Simulation summary

- tetragonal Mn2CuAuIn8 (space group No. 89): PBE (remark: not the ground state) volume 21.3 Å³/atom
- monoclinic Li2ZrO3 (space group C2/c): MACE-MPA-0 (machine-learned potential) volume 10.5 Å³/atom
- monoclinic Ge3Sn2SiN8 (space group No. 6): PET-OMat-S (machine-learned potential) volume 13.7 Å³/atom
- orthorhombic MnP (space group Pnma): SevenNet-0 (machine-learned potential) volume 11.8 Å³/atom [expt.: volume 12.34 Å³/atom (diffraction)]
- orthorhombic HfZr2TiO8 (space group No. 38): PET-MAD-S 1.6 (machine-learned potential) volume 11.0 Å³/atom
- orthorhombic ordered Ge0.5Si0.5O2 (space group No. 20): PBE volume 15.3 Å³/atom
- ZrNb2Ga9 (space group C2/m): PBEsol volume 16.0 Å³/atom
- cubic perovskite calcium stannate: vdW-DF2 volume 14.4 Å³/atom [expt.: volume 12.28 Å³/atom (diffraction)]
- orthorhombic tantalum pentoxide (Ta2O5) (space group No. 65): LDA volume 13.6 Å³/atom [expt.: Ta2O5 (Pmmm): volume 12.73 Å³/atom (diffraction)]
- In3GaAsN3 (space group Pm): PBEsol volume 16.9 Å³/atom
- trigonal Cd2ZnTe3 (space group No. 156): PBE volume 34.0 Å³/atom
- orthorhombic CoNiPtSi6 (space group No. 44): PBEsol volume 13.7 Å³/atom
- tetragonal ScZr2TaO8 (space group No. 82): PBE volume 11.4 Å³/atom
- orthorhombic Na3TaNb2O9 (space group No. 38): r²SCAN volume 12.4 Å³/atom
- rhombohedral Si3C (space group No. 160): PET-OMAD-S (machine-learned potential) volume 14.5 Å³/atom
- face-centered cubic gold: PBE volume 17.9 Å³/atom [expt.: volume 16.88 Å³/atom (293 K, diffraction)]